Computed values

According to Stillinger-Weber (force field), HgZnS2 (Cm) (remark: without LO-TO splitting) has an ω_max(Γ) of 448 cm⁻¹.
According to r2SCAN+D3(BJ), Lu5YO9 (lutetium yttrium oxide) (P31m) has an electron band mass of 0.45 mₑ.
At the GFN1-xTB (tight binding) level, In2GaN3 (indium gallium nitride) (P-3m1) (P = 5 GPa) shows an atomic volume of 13 Å^3/atom.
According to GGA-PBEsol, VAlC2 (vanadium aluminum carbide) (P3m1) has an electronic density of states near the Fermi level (within about 0.2 eV) of 0.403 states/eV per atom, a Fermi-surface average of v_F of 3.443 10⁵ m/s, an isotropic shear modulus μ (Hill approximation) of 70.97 GPa, a modulus of elasticity (Hill average) of 189.1 GPa, a single-crystal elastic constant C11 of 297.0 GPa and a single-crystal elastic constant C12 of 208.0 GPa.
According to PET-OMAD-S (machine-learned potential), Mg2LuZn4 (I4/mmm) has an atomic volume of 17 Å^3/atom.
At the MACE-MPA-0 (machine-learned potential) level, Ga2BAlN3As (Pm) (remark: doubtful: the cell and its end members may not have kept one structure) shows a mixing enthalpy with respect to Pm Ga3AlN3As and Pm B3AlN3As of -24.15 meV per atom.
According to r2SCAN meta-GGA, VNO (I4_1md) has a mass per unit volume of 4.146 g cm⁻³, a mean distance to the closest neighbouring atom of 1.764 angstrom, an a-axis length of 3.660 angstrom, a c lattice constant of 9.679 angstrom and a ⟨d_NN⟩ (V site, 5-fold coordination) of 1.861 angstrom.
According to r2SCAN meta-GGA, ZnSiO3 (zinc metasilicate) (C2/m) has an atomic volume of 9 Å^3/atom. In the lab, ZnSiO3 (C2/c) shows a volume of 11.05 Å³/atom (diffraction).
According to GGA-PBEsol, TaNb2W3C3 (P3m1) has an E_f of -0.4 eV/atom.
At the r2SCAN meta-GGA level, SnSi7C2Ge6 (Imm2) shows an E_f of 0.3 eV/atom.
According to rVV10, AlMoOCl4 (C2) (lattice parameters set to MoTlOCl4 values) has a theoretical band-gap energy of 0.0 eV.
According to GGA-PBEsol, BeMg3Te4 (Cm) has an electron band mass of 0.19 mₑ.
At the CHGNet 0.3.0 (machine-learned potential) level, FeNi2Te4 (iron nickel telluride) (C2/m) (biaxially strained by +2% in the (001) plane) shows a softest optical mode frequency at q = 0 (negative if unstable) of 37.43 cm⁻¹.
According to GGA-PBEsol, ordered ZnSe0.6Te0.4 (R3m) has an incompressibility of 58 GPa.
At the GGA-PBEsol level, Y2Se3 (C2/m) shows a softest optical mode frequency at q = 0 (negative if unstable) of 75.11 cm⁻¹, an average high-frequency dielectric constant of 7.605 and a zero-frequency electronic refractive index (directional average) of 2.758.
At the r2SCAN meta-GGA level, ZnN6 (zinc nitride) (C2) (uniaxial [100] strain of +3%) (remark: without LO-TO splitting) shows an ω_max(Γ) of 2233 cm⁻¹.
At the PBE0 level, KInO2 (potassium indium oxide) (P6_3/mmc) shows a theoretical band-gap energy of 4.4 eV.
According to RS-DDH, SrCa3O4 (Pm-3m) (+3% biaxial strain in the (001) plane) has a theoretical E_g^dir of 5.830 eV.
According to GGA-PBEsol, Ni5Si (Cmmm) has an atomic volume of 10 Å^3/atom.
According to DFT-LDA, Mg2Be2SeTe3 (P-4m2) has an atomic volume of 25 Å^3/atom.
According to r2SCAN+D4, Cs2AgCl7 (cesium silver chloride) (I4/mmm) has an E_f of -1.2 eV/atom.
According to rSCAN, intermetallic RhRu2Al3 (P4/mmm) (remark: doubtful: it includes the strain energy of another functional's geometry) has an E_f of -0.9 eV/atom.
At the MACE-MPA-0 (machine-learned potential) level, Ga5PAs4 (I-4) (remark: without LO-TO splitting) shows an ω_max(Γ) of 335 cm⁻¹.
According to HSE06 hybrid DFT, rocksalt magnesium telluride (biaxially strained by +1.5% in the (111) plane) has a theoretical band-gap energy of 0.9 eV. As measured, unstrained MgTe (F-43m) has a band gap of 3.6 eV.
At the vdW-DF2 level, intermetallic TiTaWRu (P4mm) shows an E_f of -0.3 eV/atom.
At the HSE06 hybrid DFT level, intermetallic CaCu2Au3 (P6/mmm) (lattice parameters set to CaCu2Zn3 values) shows a theoretical band-gap energy of 0.0 eV.
At the AM05 level, Ca3InN (calcium indium nitride) (Pm-3m) shows a theoretical band-gap energy of 0.0 eV.
At the r2SCAN meta-GGA level, Ga3BP3Bi (Amm2) shows a theoretical band-gap energy of 0.6 eV.
At the SG4 level, NaSnAlF6 (P1) (remark: doubtful) shows an electron band mass of 0.80 mₑ.
According to MVS, K2LuAlO4 (P2/m) has an orientationally averaged effective hole mass (harmonic average) of 1.418 mₑ.
At the HSE06 hybrid DFT level, Zn4BeS3Te2 (R3m) (biaxially strained by +2% in the (10-10) plane) (remark: without LO-TO splitting) shows an ω_max(Γ) of 504 cm⁻¹.
At the r2SCAN meta-GGA level, γ′-tetranickel nitride (biaxially strained by -1.2% in the (001) plane) shows a softest optical mode frequency at q = 0 (negative if unstable) of 128.4 cm⁻¹.